Formula	Symmetry	Case	observed	Theory	Remark	Result
Na3Ca2TaO6	#70	V_Ca× defect, 24-atom cell, from the pure elements	-	r²SCAN+rVV10	-	ΔEf 9.60 eV
La3YSb4	#65	V_Sb× defect (next to 5 La and 1 Y), 32-atom cell	-	r2SCAN	-	average outward relaxation of the first-neighbor shell around the defect 0.051 Å; greatest distance moved by any host atom 0.146 Å
TaSiP	-	slab cut parallel to the (100) plane, about 8 Å thick (on the ordered crystal's own axes), with Nb for the outermost Ta	-	r2SCAN	-	mean density of states in a window of roughly ±0.2 eV centred on EF 0.386 states/eV per atom
chalcopyrite ZnGeAs2	I-42d	-	volume 22.40 Å³/atom (diffraction)	r2SCAN	-	mean atomic volume 22.5 Å³/atom
Ga2S3	-	2D slab	-	HSE06	-	calculated widest band gap in the vicinity of the Fermi level 2.921 eV; calculated highest occupied to lowest unoccupied eigenvalue gap 2.921 eV
B4 MgSe	-	Sb_Se defect, 1 in 24	-	WC	doubtful: it includes the strain energy of another functional's geometry	substitution energy 3.56 eV
MgYPt2	Fm-3m	(110) surface, 4.7 Å film	-	PBEsol	-	mean density of states in a window of roughly ±0.2 eV centred on EF 0.429 states/eV per atom
Hf2ZrTiSe8	#10	2D slab, 1 layer	-	r2SCAN	-	CBM depth below vacuum 5.32 eV
Ga4PAs2Sb	#38	V_As× defect, 32-atom cell, from the pure elements	-	PBEsol	-	ΔEf 2.27 eV
Co2PdNi2	-	slab cut parallel to the (10-11) plane, about 9 Å thick (on the ordered crystal's own axes), with Cu for the outermost Pd	-	r2SCAN	-	mean density of states in a window of roughly ±0.2 eV centred on EF 1.010 states/eV per atom; spin polarization near the Fermi level -70.22 %; largest on-site spin moment 2.023 μB
NaRhSe2	#166	Se_Rh× defect, 28-atom cell, from the pure elements	-	MACE-MPA-0 (machine-learned potential)	-	ΔEf 1.72 eV
Fe3Co4NiB4	#8	Ru_Fe defect (next to 4 B, 5 Co, 3 Fe and 3 Ni), 1 in 9	-	r²SCAN+rVV10	-	mean density of states in a window of roughly ±0.4 eV centred on EF 0.555 states/eV per atom; spin polarization near the Fermi level -52.34 %; net spin magnetization integrated over the cell 38.04 μB; largest on-site spin moment 2.691 μB
ScInSi2O7	#5	-	-	LDA	doubtful: it includes the strain energy of another functional's geometry	ΔH_mix relative to In2Si2O7 (C2/m) and Sc2Si2O7 (C2/m) 2.106 meV atom⁻¹
TaNi2Al2Ge	#139	-	-	r2SCAN	doubtful: the cell and its end members may not have kept one structure	ΔH_mix relative to TaNi2Al3 (P4/mmm) and TaNi2Ge3 (P4/mmm) -49.31 meV atom⁻¹
HgGaTeI	#156	2D slab, 3 layers	-	r²SCAN+D3(BJ)	doubtful	ionization potential 4.24 eV
Ru3Rh (100)	#44	8.1 Å film	-	SOGGA	-	mean density of states in a window of roughly ±0.2 eV centred on EF 1.542 states/eV per atom
Y3MnAl3Si2	P-62m	-	-	LDA	not the ground state	formation energy from the elements -0.64 eV atom⁻¹
YPdAl	Pnma	(001) surface, 11.5 Å film	-	r²SCAN+D3(BJ)-ATM	-	WF 3.24 eV
TiZr2TaSe8	#12	V_Se× defect (site 3 of 4), 24-atom cell, from the pure elements	-	r²SCAN+D3(BJ)	-	ΔEf 2.88 eV
Zr3Ir2PdAl3	#189	-	-	r2SCAN	-	mean density of states in a window of roughly ±0.4 eV centred on EF 0.403 states/eV per atom
AuAlS2 (001)	#15	5.8 Å film	-	PBEsol	-	CBM depth below vacuum 3.95 eV
TiSn4S5Se5	#8	-	-	PET-OMAD-S+D3(BJ) (machine-learned potential)	doubtful: it relaxed to a cell whose proportions differ from the given one's by over 8%	minimum optical phonon frequency ω_min at the Γ point (imaginary modes negative) 36.26 cm⁻¹
Mg3Y2Si3N8	Pm	neutral N vacancy (site 4 of 6), 32-atom cell, from the pure elements	-	SevenNet-l3i5+D3(BJ) (machine-learned potential)	-	ΔEf 3.67 eV
Cr2NiB2	Immm	-	-	HSE06	-	calculated VBM–CBM gap 0.00 eV